Calculated properties

Q: What does HSE06+D3 give for C2H7N3O2 (P-1) (-1.2% biaxial strain in the (010) plane)?
A: The computed band gap is 5.1 eV.

Task: estimate the DFT (LDA) result for intermetallic Au₂SnBi (#187).
Answer: computed band gap 0.0 eV

Q: What does hybrid DFT (HSE06) give for BaYO₆I (#149)?
A: The computed band gap is 4.0 eV.

Q: What does WC give for lithium molybdenum oxide (Li₆MoO₆) (#148)?
A: The computed band gap is 2.7 eV.

Task: estimate the DFT-PBEsol result for PbZn₅S₅Se (#156) (on the lattice of HgZn5S5Se).
Answer: computed band gap 0.9 eV

Q: What does DFT (LDA) give for PtPd2Zn6 (C2/m)?
A: The computed band gap is 0.0 eV.

Q: What does hybrid DFT (HSE06) give for AgCNS (C2/c) (-3% uniaxial strain along [100])?
A: The computed band gap is 3.5 eV.
As measured, AgCNS (C2/c) has a band gap of 3.4 eV (powder, nanostructure, diffuse reflectance).

Q: What does HSE03 give for barium tetragermanate (#150) (+0.8% biaxial strain in the (11-20) plane)?
A: The computed band gap is 4.9 eV.